According to DFT (PBEsol), Se substituting for Ag in orthorhombic AgCNS (space group Pnnm) (1 in 8) (remark: doubtful: the result may have an error that comes from the set-up or the analysis) has a largest atomic spin magnetic moment of 0.143 Bohr magnetons.

At the DFT (PBEsol) level, AmI2 (space group P2_1/c) shows a largest atomic spin magnetic moment of 6.627 Bohr magnetons.

According to DFT (PBEsol), BaCa3Ru4O12 (space group Pm) (remark: doubtful) has a largest atomic spin magnetic moment of 1.121 Bohr magnetons.

According to r2SCAN+rVV10, Mn2CoAl (space group F-43m) (remark: doubtful: the run may have ended in a false, metastable or unconverged electronic or spin state) has a largest atomic spin magnetic moment of 3.610 Bohr magnetons.

At the DFT-LDA level, the (10-10) surface of Tl2MnGeCl6 (space group R-3) (8.3 Å film) (remark: not the ground state) shows a largest atomic spin magnetic moment of 4.660 Bohr magnetons.

According to SCAN+rVV10, HfZrMoO6 (space group P1) has a largest atomic spin magnetic moment of 1.729 Bohr magnetons.

At the HISS level, a neutral Br interstitial in RbVOBr4 (space group C2) (28-atom cell) (remark: doubtful: differences from other cells or methods may come from unequal k-meshes, smearings or other settings) shows a largest atomic spin magnetic moment of 0.785 Bohr magnetons.

At the HSE06 hybrid DFT level, a neutral Zn-on-Te antisite (site 1 of 2) in BeZnTe2 (space group Pmc21) (32-atom cell) (remark: doubtful: the result may have an error that comes from the set-up or the analysis) shows a largest atomic spin magnetic moment of 0.207 Bohr magnetons.

According to DFT-LDA, a nanosheet of NiS6F2 (space group C2/m) (1 monolayer) (remark: not the ground state) has a largest atomic spin magnetic moment of 1.463 Bohr magnetons.

At the r2SCAN+rVV10 level, AgCoF4 (space group Cmmm) (remark: not the ground state) shows a largest atomic spin magnetic moment of 3.105 Bohr magnetons.

At the PBEsol+D3(BJ) level, sanguite (KCuCl3) (space group P21/c) (remark: not the ground state) shows a largest atomic spin magnetic moment of 0.038 Bohr magnetons.

According to HISS, the (11-20) surface of CsYMnBr6 (space group P312) (10.5 Å film) has a largest atomic spin magnetic moment of 4.696 Bohr magnetons.

At the HSE06 hybrid DFT level, TaNb2MoCo8 (space group Cm) (remark: doubtful: the cells may be in different spin or electronic states, so their differences needn't come from the stated change) shows a largest atomic spin magnetic moment of 2.160 Bohr magnetons.

At the HSE06 hybrid DFT level, a RuInO4(001) slab (space group P2/c) (10.4 Å thick layer) (remark: not the ground state) shows a largest atomic spin magnetic moment of 1.703 Bohr magnetons.

According to HISS, double perovskite MgLa2IrO6 has a largest atomic spin magnetic moment of 0.627 Bohr magnetons. Measurements on it find an ordered moment of 0.6 μB (for Ir, new refinement of earlier neutron powder data).

According to optB86b-vdW, Mg2Y3CrS8 (space group R-3m) has a largest atomic spin magnetic moment of 2.948 Bohr magnetons.

According to r2SCAN meta-GGA, C substituting for O (site 4 of 5) in CaGe2O5 (space group P-1) (10% C) (remark: doubtful: two programs disagree under PBEsol) has a largest atomic spin magnetic moment of 1.072 Bohr magnetons.

At the HSE06+D3(BJ) level, a sheet of HoSI (space group Pmmn) (1 layer) shows a largest atomic spin magnetic moment of 3.950 Bohr magnetons.

At the DFT (PBEsol) level, a UAs(110) slab (space group Pm-3m) (7.3 Å thick layer) (remark: doubtful: the result may have an error that comes from the set-up or the analysis) shows a largest atomic spin magnetic moment of 2.251 Bohr magnetons.

According to HISS, CdCoOS (space group P4/nmm) has a largest atomic spin magnetic moment of 2.522 Bohr magnetons.

According to r2SCAN meta-GGA, a LaMnSbO6(11-20) slab (space group P312) (5.1 Å thick layer) has a largest atomic spin magnetic moment of 2.409 Bohr magnetons.

At the r2SCAN+D3(BJ) level, BaTiF5 (space group C2/c) shows a largest atomic spin magnetic moment of 0.758 Bohr magnetons.

According to HISS, VPd3Te8 (space group C2/m) (remark: not the ground state) has a largest atomic spin magnetic moment of 2.589 Bohr magnetons.

According to HISS, Be3Mn4Si3O12Se (space group P-43n) (remark: not the ground state) has a largest atomic spin magnetic moment of 4.358 Bohr magnetons.